HfO8Si2Zr (space group I-4m2, #119); DSH; calculated band gap 8.17 eV
GaTi2 (space group P63/mmc, #194); hybrid DFT (HSE06); calculated band gap 0.00 eV
BaCa3LaSr (space group I4/mmm, #139); HSE12s; calculated band gap 0.00 eV
coesite (SiO2) (space group C2/c); DD-r2SCANH; calculated band gap 10.25 eV; vs observed: SiO2 (amorphous, fused silica): band gap = 8.9 eV
K2Na2SiCN4 (space group Cm); DD-r2SCANH; calculated band gap 3.66 eV
In4S3SeTe2 (space group R3m, #160), lattice fixed to that of Sb4S3SeTe2; vdW-DF3-opt2; calculated band gap 0.00 eV
NiSn (space group P63/mmc), -1.5% uniaxial strain along [0001]; HSEsol; calculated band gap 0.00 eV
BeO4Zn3 (space group I-42m, #121); DFT (r2SCAN); calculated band gap 2.14 eV
GaO6ScW (space group P-31c, #163), lattice fixed to that of ScInWO6; DFT (PBEsol); calculated band gap 2.06 eV
GeSeSnTe (space group P4mm, #99), under 3 GPa pressure; DFT-LDA; calculated band gap 0.00 eV
ordered Sc0.75In0.25N (space group C2/m, #12); hybrid DFT (HSE06); calculated band gap 2.05 eV
CrHf2N3 (space group Immm, #71), +1.5% (001) biaxial strain; DFT (PBEsol); calculated band gap 0.00 eV
AlAuO2 (space group Pna21, #33); hybrid DFT (HSE06); calculated band gap 2.13 eV
S3V2 (space group R-3c, #167), under 6 GPa pressure; PBEsol+DMFT; calculated band gap 0.00 eV
Ga2Te3 (space group I41md, #109), +1.5% (001) biaxial strain; DFT (r2SCAN); calculated band gap 1.36 eV; vs observed: unstrained Ga2Te3 (defect zincblende, F-43m): band gap = 1.35 eV
H2ILa (space group R-3m, #166), +4.5% [11-20]/[1-100] shear strain; HSE06+D3(BJ); calculated band gap 3.01 eV
WZ InP, uniaxial strain ∥ [1-100]: -0.75%; DFT (r2SCAN); calculated band gap 1.09 eV; vs observed: InP (P63mc): band gap = 1.42 eV (nanostructure, 300 K, photoluminescence)
Br6Li2RbSb (space group R-3, #148); hybrid DFT (HSE06); calculated band gap 3.69 eV
Cs3Po2S2Ta (space group Fmm2, #42); DFT (PBEsol); calculated band gap 1.66 eV
Be3HgTe4 (space group P-43m, #215), +1.5% (110) biaxial strain; DFT (PBEsol); calculated band gap 0.87 eV
Co3PtAl4 (space group R3); hybrid DFT (HSE06); calculated band gap 0.00 eV
Ag3Hf2Pd (space group P4mm, #99); AM05; calculated band gap 0.00 eV
Ba2CdO6Se (space group Fm-3m, #225); HSEsol+SOC; calculated band gap 1.69 eV
NaLi2AgHfS4 (space group P-42m); evGW0@r2SCAN; calculated band gap 4.53 eV